Calculated properties

At the DFT-PBEsol level, a (110)-oriented surface of titanium nitride (10.5 Å thin film) shows a density of states N(E) averaged over approximately E_F ± 0.2 eV of 0.449 states/eV per atom.
According to DFT-r2SCAN, CrW [Pm-3m] (remark: doubtful) has a density of states N(E) averaged over approximately E_F ± 0.4 eV of 0.477 states/eV per atom, a directionally averaged bare plasma frequency of 4.837 eV, an orientation-averaged ρλ product of 12.62 10⁻¹⁶ Ω m² and an enthalpy of mixing ΔH_mix with respect to pure Im-3m chromium and Im-3m tungsten of 14.68 meV atom⁻¹.
In experiments on the (110) surface of GaAs (F-43m), the electron affinity is 4.07 eV (single crystal, (110) face, photoelectric threshold minus gap). According to LAK, a (110)-oriented surface of gallium arsenide (6.0 Å thin film) has an electron affinity (EA) of 4.62 eV.
According to SevenNet-l3i5+D3(BJ) (machine-learned potential), CuAu-ordered AlGaN2 has a volume per atom of 10.9 A^3/atom.
At the RPBE level, a (010)-oriented surface of Ni2GeSi [#26] (11.5 Å thin film) (remark: doubtful: it includes the strain energy of another functional's geometry) shows a surface formation energy of 1.84 J m⁻².
Measurements on TiO2 (P42/mnm) find a formation enthalpy of -3.261 eV/atom (298 K, CODATA review of thermochemical data). According to DFT (LDA), rutile titanium dioxide (remark: doubtful: it includes the strain energy of another functional's geometry) has a formation energy from the elements of -3.39 eV atom⁻¹.
According to PET-MAD-S 1.6 (machine-learned potential), P substituting for Si (site 1 of 3) in SnGe6Si3 [Cm] (1 in 9) has a ΔE_sub of 0.37 eV.
According to DFT-PBE, a (100)-oriented surface of ScIn2N3 [#36] (16.0 Å thin film) has an electron affinity (EA) of 4.26 eV.
According to PET-MAD-S 1.6 (machine-learned potential), a (010)-oriented surface of SnGe3Te4 [#8] (4.2 Å thin film) has a surface formation energy of 0.20 J m⁻².
At the HSE06@PBE level, an isolated sheet of InGaTe2 (remark: doubtful) shows an ionization potential (IP) of 5.74 eV.
At the DFT (LDA) level, the (11-20) surface of RbLaF4 [R-3m] (4.2 Å film) shows an ionization potential (IP) of 7.52 eV.
According to DFT-PBE, TaSi3Ge4 [P-43m] (remark: doubtful) has a density of states N(E) averaged over approximately E_F ± 0.4 eV of 0.373 states/eV per atom.
According to DFT-PBEsol, a thin film exposing the (001) face of Li2AgSn2 (film thickness ~10 Å, plane indexed on the ordered lattice, Na replacing the outermost Li atoms) has an average nearest-neighbour interatomic distance of 2.794 Å, a z_max − z_min of the atomic positions of 9.254 Å and a d_NN between a substituted site and the rest of the film of 3.133 Å.
According to SevenNet-0 (machine-learned potential), neutral F_i in In2AlP3 [#156] (vs. pure elements, 24 atoms/cell) has an E_f of -2.72 eV.
At the DFT-PBEsol level, the (0001) surface of Fe2S3 [R-3c] (4.6 Å film) (remark: doubtful) shows a density of states N(E) averaged over approximately E_F ± 0.2 eV of 1.198 states/eV per atom.
According to DFT-PBEsol, the (110) surface of zinc-blende ZnS [F-43m] (11.4 Å film) has an average nearest-neighbour interatomic distance of 2.279 Å, a distance between the top and bottom atomic planes of the slab of 9.779 Å and a minimum atomic pair distance r_min of 2.246 Å.